Computed values

YPt₂B₂C (I4/mmm, No. 139) by r2SCAN → EFG tensor eigenvalue Vzz for Y 1.05 ×10²¹ V/m², EFG asymmetry (Y) 0.00, EFG tensor eigenvalue Vzz for B -1.82 ×10²¹ V/m², EFG asymmetry (B) 0.00, abs(CQ) for B 1.79 MHz, B NQR frequency ν_NQR (highest line) 0.895 MHz
La₃CF₅ (C2/c, No. 15) by r2SCAN → single-crystal elastic constant C46 1.0 GPa
La12Ni6Ge (Im-3) by r2SCAN → EFG tensor eigenvalue Vzz for La -5.67 ×10²¹ V/m², EFG asymmetry (La) 0.61, abs(CQ) for La 28.2 MHz, La NQR frequency ν_NQR (highest line) 5.81 MHz, EFG tensor eigenvalue Vzz for Ni 6.93 ×10²¹ V/m², EFG asymmetry (Ni) 0.45
TlAcUO₆ (P3̄1c, No. 163) by r2SCAN + spin-orbit coupling → SOC-induced valence-band spin splitting 0.00 meV, spin-splitting coefficient αVB 0.00 eV Å, spin-orbit-induced spin splitting in the conduction band 0.00 meV, conduction band spin splitting parameter αc 0.00 eV Å
Cu5Au2Ga (I4/mmm) by r2SCAN → minimum Cu–Cu interatomic distance 2.50 Å, dNN(Cu–Ga) 2.50 Å, dNN(Cu–Au) 2.66 Å
Mg₇Ga₅ (C2/m, No. 12) by r2SCAN → interband ε2 at 0.5 eV 202, interband ε2 at 0.75 eV 126, interband ε2 at 1 eV 93, interband ε2 at 1.25 eV 55, interband ε2 at 1.5 eV 41, interband ε2 at 2 eV 19
Ag₂As₃Se₆ (C2/m, No. 12) by r2SCAN → mean atomic volume 22.5 A^3/atom
Ti₆RhSn₂ (P6̄2m, No. 189) by r2SCAN → interband ε2 at 3 eV 17, interband ε2 at 5 eV 9.9
Eu₂CuGe₄O₁₂ (P1̄, No. 2) by HSE06 → calculated band gap Eg 3.10 eV
NiCuAu₄ (C2/m, No. 12) by r2SCAN → abs(CQ) for Cu 10.6 MHz, Cu NQR frequency ν_NQR (highest line) 5.48 MHz
Cs₂PuV₃F₁₂ (C2/m, No. 12) by r2SCAN+U → total magnetic moment per atom 0.72 μB per atom
CeNiSn (P6₃/mmc, No. 194) by r2SCAN → mean atomic volume 22.5 A^3/atom; vs experiment: CeNiSn (Pnma): volume = 21.77 Å³/atom (diffraction)